Simulation summary

DFT-PBEsol run on rocksalt AlN, +1.2% biaxial strain in the (001) plane finished: average volume per atom = 8.4 Å³ per atom [experiment: unstrained AlN (P63mc): volume 10.43 Å³/atom (diffraction)]
DFT-PBEsol run on orthorhombic Mo2PtB2 [Immm] finished: average volume per atom = 11.3 Å³ per atom
Hartree-Fock run on CuZn2GaTe4 [I-42m], -0.8% biaxial strain in the (100) plane finished: average volume per atom = 31.5 Å³ per atom
DFT (r2SCAN) run on hexagonal In2O [P6_3mc] finished: average volume per atom = 20.1 Å³ per atom
DFT (r2SCAN) run on K2SrSnS4 [I-42m], -3% biaxial strain in the (001) plane finished: average volume per atom = 25.7 Å³ per atom
hybrid DFT (HSE06) run on tetragonal Ta2CrIr [P4/mmm], -3.6% biaxial strain in the (001) plane finished: average volume per atom = 14.7 Å³ per atom
DFT (r2SCAN) run on trigonal ZrTi2Pt3Si3 [P3m1], -2% biaxial strain in the (0001) plane finished: average volume per atom = 17.1 Å³ per atom
DFT (r2SCAN) run on tetragonal ordered BeSe0.5Te0.5 [I-42d], +1.5% biaxial strain in the (100) plane finished: average volume per atom = 20.2 Å³ per atom
DFT-PBEsol run on hexagonal W [P6/mmm] finished: average volume per atom = 16.1 Å³ per atom [experiment: W (Im-3m): volume 15.85 Å³/atom (diffraction)]
PET-OMAD-S+D3(BJ) (machine-learned potential) run on trigonal Zr2SnS5Se [P3m1], at 3 GPa finished: average volume per atom = 19.9 Å³ per atom
rVV10 run on CaTlI3 [P21/m] finished: average volume per atom = 41.3 Å³ per atom
MACE-MPA-0 (machine-learned potential) run on tetragonal LaCo2Ag [P4/mmm] finished: average volume per atom = 17.2 Å³ per atom
DFT-PBEsol run on monoclinic ordered In0.5Ga0.5N [Cm] finished: average volume per atom = 13.3 Å³ per atom
DFT-PBEsol run on cubic InN, +2% uniaxial strain along [110] finished: average volume per atom = 15.5 Å³ per atom [experiment: unstrained InN (P63mc): volume 15.39 Å³/atom (diffraction)]
SOGGA run on cubic LaYAgZn [F-43m] finished: average volume per atom = 24.1 Å³ per atom
MACE-MPA-0 (machine-learned potential) run on orthorhombic Ru5Rh3 [Amm2] finished: average volume per atom = 13.9 Å³ per atom
SevenNet-0 (machine-learned potential) run on tetragonal NaCsSeO4 [I-4] finished: average volume per atom = 24.2 Å³ per atom
rMS-RPBEl run on hexagonal ScHf3Zr2 [P-62m] finished: average volume per atom = 22.8 Å³ per atom
SCAN+rVV10 run on orthorhombic H2HgNCl [Pmma] finished: average volume per atom = 14.9 Å³ per atom
EAM (force field) run on PtAg3 [Pm-3m], at 2 GPa finished: average volume per atom = 15.7 Å³ per atom
DFT-PBEsol run on zincblende GaN [F-43m], +1.5% uniaxial strain along [111] finished: average volume per atom = 11.5 Å³ per atom [experiment: unstrained GaN (P63mc): volume 11.52 Å³/atom (diffraction)]
PET-MAD-S 1.6 (machine-learned potential) run on trigonal MgHg2Zn3S6 [P3m1], at 1.5 GPa finished: average volume per atom = 21.7 Å³ per atom
PET-MAD-S 1.6 (machine-learned potential) run on hexagonal ordered Si0.5Ge0.5 [P6_3mc], -0.5% biaxial strain in the (10-10) plane finished: average volume per atom = 21.3 Å³ per atom
DFT-PBEsol run on tetragonal zircon BiVO4 [I4_1/amd], +3% uniaxial strain along [001] finished: average volume per atom = 14.4 Å³ per atom [experiment: unstrained BiVO4 (I41/amd): volume 14.63 Å³/atom (diffraction)]
r2SCAN+SOC run on Ti2Pt2InSb [I-42d] finished: average volume per atom = 19.7 Å³ per atom
hybrid DFT (HSE06) run on rhombohedral YAlO3 [R-3c], +2.4% biaxial strain in the (0001) plane finished: average volume per atom = 10.4 Å³ per atom [experiment: unstrained YAlO3 (P63/mmc): volume 12.34 Å³/atom (diffraction)]
r2SCAN+D3(BJ) run on monoclinic NbZr2S3Te3 [Cm] finished: average volume per atom = 25.6 Å³ per atom
mBEEF run on rhombohedral ordered Mg0.25Cd0.75S [R3m], -4.5% biaxial strain in the (10-10) plane finished: average volume per atom = 23.8 Å³ per atom
MS0 run on hexagonal Hf2Al [P6_3/mmc] finished: average volume per atom = 19.4 Å³ per atom
hybrid DFT (HSE06) run on tetragonal FeAsO4 [I4_1md] (remark: doubtful: the run may have ended in a false, metastable or unconverged electronic or spin state) finished: average volume per atom = 8.9 Å³ per atom [experiment: FeAsO4 (P21/c): volume 12.36 Å³/atom (diffraction)]
DFT (r2SCAN) run on monoclinic Mg2Cd2STe3 [Cm], at 1 GPa finished: average volume per atom = 30.9 Å³ per atom
PET-OMat-S (machine-learned potential) run on PtRh3 [P4/mmm] finished: average volume per atom = 14.4 Å³ per atom